formula	space group	system	theory	remark	result	experiment
C5SnN8	I-4	-	DFT-PBE	-	hole mass (harmonic mean over directions) 1.701 m_e	-
MoPt2Si3	Pmc21	-	DFT-PBEsol	-	longest distance from Mo to its first shell of neighbours 2.913 Å	-
YAu2Tl	Fm-3m	at 1.5 GPa	WC	-	density of states within about 0.2 eV of the Fermi level 0.441 states/eV per atom; mean Fermi velocity 8.572 10⁵ m/s	-
ZrWSi4	P2	-	DFT-r2SCAN	doubtful: a label or description may not fit the structure that was computed	mean distance from the W site to its first shell of neighbours 2.824 Å	-
Ga4PBi2Sb	I-42m	+3% uniaxial strain along [001]	DFT-PBE	-	volume 29.4 Å³/atom	-
beta-gallium selenide	P63/mmc	biaxially strained by +1.6% in the (0001) plane, cell otherwise fixed	vdW-DF-cx	without LO-TO splitting	highest zone-center phonon 296 cm-1	unstrained GaSe (hexagonal layered (beta), P63/mmc): highest zone-centre phonon 306.4 cm⁻¹ (single crystal, Raman scattering)
Mo2SiGe3	Pm	at 10 GPa	DFT-r2SCAN	-	density of states within about 0.4 eV of the Fermi level 0.106 states/eV per atom	-
PbHgO2	Pmma	-	DFT-r2SCAN	doubtful: it includes the strain energy of another functional's geometry	formation energy -0.65 eV/atom	-
In2PAs	R3m	-	WC	-	formation energy -0.20 eV/atom	-
zirconium titanate (ZrTiO4)	P-4m2	-	DFT-PBEsol	doubtful	electron effective mass 0.99 m_e	-
WCo2	Fd-3m	-	EAM (force field)	-	lowest optical phonon at the zone centre (negative if imaginary) 64.80 cm⁻¹	-
Pb2ZrHfO6	P4/mmm	-	WC	doubtful	electron effective mass 0.27 m_e	-